GAM gives Sn incorporated on the Ti sublattice (Sn_Ti) in B11 TiAu in P4/nmm, No. 129 (site fraction 1/16) an electronic density of states near the Fermi level (within about 0.4 eV) of 0.595 states/eV per atom.
PBEsol gives Hg substituting for Al in NbPd2Al in P4/mmm (1 in 8) an energy of substitution of 1.9 eV.
PBEsol predicts that V2GaC(11-20) surface in R3m, No. 160 (thickness t = 4.3 Å) has an electronic density of states near the Fermi level (within about 0.2 eV) of 0.409 states/eV per atom.
SevenNet-0 (machine-learned potential) gives a neutral Ga-on-In antisite (Ga_In) in ordered In0.25Ga0.75As0.375Sb0.625 in Fmm2, No. 42 (32-atom simulation cell, with respect to the elemental phases) a formation enthalpy of -0.1 eV.
PBEsol gives ordered In0.75Ga0.25P0.75Sb0.25(010) surface in Amm2, No. 38 (thickness t = 12.5 Å) an ionization energy of 4.5 eV.
r2SCAN+rVV10 gives a neutral Mn vacancy (next to 4 Ir and 4 Mn) in Mn2IrAl in F-43m (32-atom cell, from the pure elements) (remark: doubtful) a formation enthalpy of 1.0 eV.
OFR2 predicts that In2GaTeSe2 in P3m1, No. 156 (remark: doubtful: it includes the strain energy of another functional's geometry) has a formation energy per atom of -0.5 eV/atom.
HSE06 predicts that Ta substituting for W in W2MoReS8 in Imm2 (1 in 4) (remark: doubtful: the average over energy may be far from the value at the Fermi level itself, and can even change the other way) has an electronic density of states near the Fermi level (within about 0.4 eV) of 0.185 states/eV per atom.
LDA gives InAt3 in C2/m (remark: doubtful: it includes the strain energy of another functional's geometry) a formation energy per atom of -0.5 eV/atom.
HSEsol gives columbium(111) surface in Fd-3m, No. 227 (thickness t = 6.6 Å) an electronic density of states near the Fermi level (within about 0.2 eV) of 0.613 states/eV per atom.
r2SCAN gives a neutral As vacancy defect (Vac_As) (site 1 of 2) in Ga3N2As in P3m1, No. 156 (36-atom simulation cell, with respect to the elemental phases) a formation enthalpy of -1.6 eV.
HISS gives NiAgCu4 in P-3m1 a magnetic moment per atom of 0.2 μB/atom.
HSE06 gives Ir incorporated on the Ni sublattice (Ir_Ni) in B2 nickel monoaluminide in Pm-3m, No. 221 (site fraction 1/16) an electronic density of states near the Fermi level (within about 0.4 eV) of 0.291 states/eV per atom.
r2SCAN+D3(BJ)-ATM predicts that Mg8Cd8S4AsTe11 in C2, No. 5 has a maximum local spin moment of 0.421 μB.
r2SCAN predicts that PdAgF4(001) surface in P2_1/c, No. 14 (thickness t = 11.2 Å) has an EA of 6.7 eV.
LDA+U gives CuAuO2 in P6_3/mmc, No. 194 an electronic density of states near the Fermi level (within about 0.4 eV) of 0.798 states/eV per atom and a maximum local spin moment of 0.001 μB.
r2SCAN+rVV10 predicts that a neutral Br-on-I antisite in Mn2Cl2BrI in Cm (24-atom cell) has a net spin magnetisation per cell of 0.000 μB and a maximum local spin moment of 4.581 μB.
r2SCAN predicts that MgPd6Zn5(010) surface in Cmmm, No. 65 (thickness t = 12.3 Å) has a specific surface energy of 1.5 J/m^2.
PBEsol predicts that Ca substituting for Y in M'-YTaO4 in P2/c (1 in 4) (remark: doubtful: the moment doesn't fit the electron count, so bands are partly filled on this k-mesh) has a calculated max. energy gap near EF of 4.092 eV and a calculated E_gap (HOMO-LUMO) of 0.000 eV. Experiment gives undoped YTaO4 (P2/c) a band gap of 5.1 eV (powder, absorption edge and luminescence excitation).
LAK predicts that D019 WCo3 in P63/mmc has a magnetic moment per atom of 0.5 μB/atom.
HSE06 gives YbNi4P2(001) surface in P4_2/mnm, No. 136 (thickness t = 3.5 Å) an electron work function of 4.0 eV.
PBEsol gives a neutral Cl vacancy defect (Vac_Cl) in K2SCl6 in Fm-3m, No. 225 (36 atoms per supercell) (remark: doubtful) a calculated max. energy gap near EF of 0.584 eV.
r2SCAN gives the (001) surface of CrPd3Au in C2/c (9.0 Å film) (remark: not the ground state) an electronic density of states near the Fermi level (within about 0.2 eV) of 0.924 states/eV per atom, a spin polarization P close to the Fermi level of 62.57 % and a maximum local spin moment of 3.790 μB.
r2SCAN gives Ba2AuInO4 in P4/mmm, No. 123 a cell parameter a of 4.158 Å and a cell parameter along the c axis of 8.536 Å.